First-principles data

Crystal	Space group	Functional	Result	observed
orthorhombic InAsSe	Pnma	G0W0 from r2SCAN	onset of fast impact ionization (II) by conduction electrons in one-shot GW 5.13 eV; calculated Eg (G0W0, as used in the ionization rates) 1.44 eV; onset of fast hole impact ionization (II) in one-shot GW 4.2 eV; G0W0 quasiparticle lifetime of electrons 15 eV above the conduction band minimum 0.51 fs	-
cubic ordered Ga0.75Al0.25Sb	P-43m	G0W0 from r2SCAN	onset of fast impact ionization (II) by conduction electrons in one-shot GW 4.67 eV; calculated Eg (G0W0, as used in the ionization rates) 1.12 eV; onset of fast hole impact ionization (II) in one-shot GW 4.2 eV; G0W0 quasiparticle lifetime of electrons 15 eV above the conduction band minimum 0.47 fs	-
monoclinic CsNbOBr4	C2	G0W0 from r2SCAN	onset of fast impact ionization (II) by conduction electrons in one-shot GW 8.73 eV; G0W0 quasiparticle lifetime of electrons 15 eV above the conduction band minimum 1.59 fs; calculated Eg (G0W0, as used in the ionization rates) 3.94 eV	-
rhombohedral ordered Mg0.5Cd0.5Br2	R-3m	G0W0 from r2SCAN	onset of fast impact ionization (II) by conduction electrons in one-shot GW 10.05 eV; calculated Eg (G0W0, as used in the ionization rates) 5.40 eV; onset of fast hole impact ionization (II) in one-shot GW 13.7 eV; G0W0 quasiparticle lifetime of electrons 15 eV above the conduction band minimum 1.16 fs	-
spinel magnesium scandium sulfide	-	G0W0 from r2SCAN	onset of fast impact ionization (II) by conduction electrons in one-shot GW 6.72 eV; calculated Eg (G0W0, as used in the ionization rates) 3.38 eV; onset of fast hole impact ionization (II) in one-shot GW 11.6 eV; G0W0 quasiparticle lifetime of electrons 15 eV above the conduction band minimum 0.55 fs	band gap 3.0 eV (powder, 300 K, optical)
monoclinic aluminum niobate	-	G0W0 from r2SCAN	onset of fast impact ionization (II) by conduction electrons in one-shot GW 10.53 eV; calculated Eg (G0W0, as used in the ionization rates) 6.06 eV; onset of fast hole impact ionization (II) in one-shot GW 16.7 eV; G0W0 quasiparticle lifetime of electrons 15 eV above the conduction band minimum 1.99 fs	-
cesium silver antimony chloride double perovskite	Fm-3m	G0W0 from r2SCAN	onset of fast impact ionization (II) by conduction electrons in one-shot GW 7.09 eV; calculated Eg (G0W0, as used in the ionization rates) 2.70 eV; onset of fast hole impact ionization (II) in one-shot GW 5.8 eV; G0W0 quasiparticle lifetime of electrons 15 eV above the conduction band minimum 1.34 fs	-
8H-silicon carbide	-	G0W0 from r2SCAN	onset of fast impact ionization (II) by conduction electrons in one-shot GW 9.09 eV; calculated Eg (G0W0, as used in the ionization rates) 3.02 eV; onset of fast hole impact ionization (II) in one-shot GW 6.8 eV; G0W0 quasiparticle lifetime of electrons 15 eV above the conduction band minimum 1.21 fs	band gap 2.8 eV (8-layer polytype, optical)
monoclinic Sn5O6	P21/c	G0W0 from r2SCAN	onset of fast impact ionization (II) by conduction electrons in one-shot GW 5.3 eV; calculated Eg (G0W0, as used in the ionization rates) 2.63 eV; onset of fast hole impact ionization (II) in one-shot GW 5.9 eV; G0W0 quasiparticle lifetime of electrons 15 eV above the conduction band minimum 0.68 fs	-
monoclinic CaGe4O9	C2	G0W0 from r2SCAN	onset of fast impact ionization (II) by conduction electrons in one-shot GW 13.14 eV; calculated Eg (G0W0, as used in the ionization rates) 6.11 eV; onset of fast hole impact ionization (II) in one-shot GW 17.2 eV; G0W0 quasiparticle lifetime of electrons 15 eV above the conduction band minimum 3.65 fs	-
tetragonal Na3RuH7	P42/mnm	G0W0 from r2SCAN	onset of fast impact ionization (II) by conduction electrons in one-shot GW 8.8 eV; G0W0 quasiparticle lifetime of electrons 15 eV above the conduction band minimum 0.96 fs; calculated Eg (G0W0, as used in the ionization rates) 4.67 eV	-
wurtzite gallium phosphide	-	G0W0 from r2SCAN	onset of fast impact ionization (II) by conduction electrons in one-shot GW 5.75 eV; calculated Eg (G0W0, as used in the ionization rates) 2.28 eV; onset of fast hole impact ionization (II) in one-shot GW 5.5 eV; G0W0 quasiparticle lifetime of electrons 15 eV above the conduction band minimum 0.51 fs	GaP (P63mc): band gap 2.19 eV (nanostructure, film, 10 K, photoluminescence excitation)
Hf2(CN2)N2	P-3m1	G0W0 from r2SCAN	onset of fast impact ionization (II) by conduction electrons in one-shot GW 7.3 eV; calculated Eg (G0W0, as used in the ionization rates) 3.75 eV; G0W0 quasiparticle lifetime of electrons 15 eV above the conduction band minimum 0.75 fs	-
orthorhombic SrSi6N8	Imm2	G0W0 from r2SCAN	onset of fast impact ionization (II) by conduction electrons in one-shot GW 9.83 eV; calculated Eg (G0W0, as used in the ionization rates) 5.24 eV; onset of fast hole impact ionization (II) in one-shot GW 8.8 eV; G0W0 quasiparticle lifetime of electrons 15 eV above the conduction band minimum 1.28 fs	band gap 3.6 eV (powder, diffuse reflectance edge)
CdI2-type SiS2	P-3m1	G0W0 from r2SCAN	onset of fast impact ionization (II) by conduction electrons in one-shot GW 8.14 eV; calculated Eg (G0W0, as used in the ionization rates) 2.74 eV; onset of fast hole impact ionization (II) in one-shot GW 4.5 eV; G0W0 quasiparticle lifetime of electrons 15 eV above the conduction band minimum 0.85 fs	-
MgSn2O5	Cmcm	G0W0 from r2SCAN	onset of fast impact ionization (II) by conduction electrons in one-shot GW 12.57 eV; calculated Eg (G0W0, as used in the ionization rates) 4.39 eV; onset of fast hole impact ionization (II) in one-shot GW 7.1 eV; G0W0 quasiparticle lifetime of electrons 15 eV above the conduction band minimum 4.54 fs	-
Cs2AgSbBr6 double perovskite	Fm-3m	G0W0 from r2SCAN	onset of fast impact ionization (II) by conduction electrons in one-shot GW 7.05 eV; calculated Eg (G0W0, as used in the ionization rates) 1.85 eV; onset of fast hole impact ionization (II) in one-shot GW 4.7 eV; G0W0 quasiparticle lifetime of electrons 15 eV above the conduction band minimum 1.19 fs	band gap 1.64 eV (double perovskite, indirect)
trigonal CaMg2As2	P-3m1	G0W0 from r2SCAN	onset of fast impact ionization (II) by conduction electrons in one-shot GW 5.88 eV; calculated Eg (G0W0, as used in the ionization rates) 2.49 eV; onset of fast hole impact ionization (II) in one-shot GW 10.0 eV; G0W0 quasiparticle lifetime of electrons 15 eV above the conduction band minimum 0.40 fs	-
orthorhombic GeS (germanium monosulfide)	Cmcm	G0W0 from r2SCAN	onset of fast impact ionization (II) by conduction electrons in one-shot GW 4.46 eV; calculated Eg (G0W0, as used in the ionization rates) 0.85 eV; onset of fast hole impact ionization (II) in one-shot GW 4.3 eV; G0W0 quasiparticle lifetime of electrons 15 eV above the conduction band minimum 0.46 fs	GeS (phase not stated): band gap 1.65 eV (indirect, bulk)
zinc blende aluminum antimonide	-	G0W0 from r2SCAN	onset of fast impact ionization (II) by conduction electrons in one-shot GW 4.94 eV; calculated Eg (G0W0, as used in the ionization rates) 1.99 eV; onset of fast hole impact ionization (II) in one-shot GW 4.7 eV; G0W0 quasiparticle lifetime of electrons 15 eV above the conduction band minimum 0.43 fs	band gap 1.63 eV (300 K, bulk)
monoclinic ZrTe2O8	C2/c	G0W0 from r2SCAN	onset of fast impact ionization (II) by conduction electrons in one-shot GW 8.24 eV; calculated Eg (G0W0, as used in the ionization rates) 3.48 eV; onset of fast hole impact ionization (II) in one-shot GW 6.2 eV; G0W0 quasiparticle lifetime of electrons 15 eV above the conduction band minimum 2.33 fs	-
orthorhombic Mg2VN3	Cmc21	G0W0 from r2SCAN	onset of fast impact ionization (II) by conduction electrons in one-shot GW 6.56 eV; calculated Eg (G0W0, as used in the ionization rates) 3.48 eV; onset of fast hole impact ionization (II) in one-shot GW 12.8 eV; G0W0 quasiparticle lifetime of electrons 15 eV above the conduction band minimum 0.75 fs	-
tetragonal ordered InSb0.5P0.5	I-42d	G0W0 from r2SCAN	onset of fast impact ionization (II) by conduction electrons in one-shot GW 4.93 eV; calculated Eg (G0W0, as used in the ionization rates) 0.72 eV; onset of fast hole impact ionization (II) in one-shot GW 3.8 eV; G0W0 quasiparticle lifetime of electrons 15 eV above the conduction band minimum 0.47 fs	-
orthorhombic strontium hafnate	Pnma	G0W0 from r2SCAN	onset of fast impact ionization (II) by conduction electrons in one-shot GW 10.3 eV; calculated Eg (G0W0, as used in the ionization rates) 6.54 eV; onset of fast hole impact ionization (II) in one-shot GW 14.3 eV; G0W0 quasiparticle lifetime of electrons 15 eV above the conduction band minimum 1.20 fs	SrHfO3 (Pnma): band gap 6.1 eV (film, spectroscopic ellipsometry)